Computed values

| crystal | space group | case | functional | remark | result | experiment |
|---|---|---|---|---|---|---|
| Rb₂LiCdF₆ | No. 225 | - | r2SCAN meta-GGA | - | density of electronic states g(E) within roughly 0.4 eV on either side of the Fermi level 0.520 states/eV per atom | - |
| LaYRu₄ | No. 216 | neutral Ru_{Y} center, periodic cell with 24 atoms | r²SCAN+SOC | - | density of electronic states g(E) within roughly 0.4 eV on either side of the Fermi level 1.357 states/eV per atom | - |
| scheelite scandium vanadate | - | Hf_{V} center, substituted fraction x = 1/10 | HSE06 hybrid DFT | - | calculated maximum gap around the Fermi energy 3.399 eV; calculated energy gap between occupied and unoccupied states 0.070 eV; net spin magnetisation per cell 1 Bohr magnetons; maximum site-projected spin moment 0.135 Bohr magnetons | undoped ScVO4 (I41/amd): optical gap = 3.49 eV (77 K, lowest band of the luminescence excitation spectrum) |
| Hf2TiGe2 | P4/mbm | neutral Hf vacancy, 30-atom cell | vdW-DF3-opt1 | - | density of electronic states g(E) within roughly 0.4 eV on either side of the Fermi level 0.811 states/eV per atom | - |
| CaYSeS | R3m | - | DFT (PBEsol) | without LO-TO splitting | top zone-centre optical mode 281 1/cm | - |
| ordered ZrS₁.₇₅Se₀.₂₅ | No. 156 | - | r²SCAN+D3(BJ) | - | a 3.684 angstrom; lattice parameter c 23.53 angstrom | - |
| PtAg3 | I4/mmm | (100) surface, 6.1 Å film | WC | - | density of electronic states g(E) within roughly 0.2 eV on either side of the Fermi level 0.296 states/eV per atom | - |
| Ti2Al | Pnma | (100) surface, 10.2 Å film | DFT (PBEsol) | - | E_vac − EF 3.81 eV | - |
| ScIn₃S₆ | No. 11 | Sn_{Sc} center, substituted fraction x = 1/4 | r2SCAN meta-GGA | doubtful: the result may have an error that comes from the set-up or the analysis | average of the 8 shortest interatomic distances from the doping site 2.926 angstrom | - |
| ordered Ta₁.₅Nb₁.₅Mo | No. 166 | - | r²SCAN+SOC | - | calculated energy band gap 0.00 eV | - |
| lead orthogermanate (Pb₂GeO₄) | No. 26 | - | HSE06 hybrid DFT | - | calculated energy band gap 1.08 eV | - |
| Ga3AlN2As2 | Cm | (010) surface, 3.5 Å film | r²SCAN+SOC | - | E_vac − E_VBM 5.58 eV | - |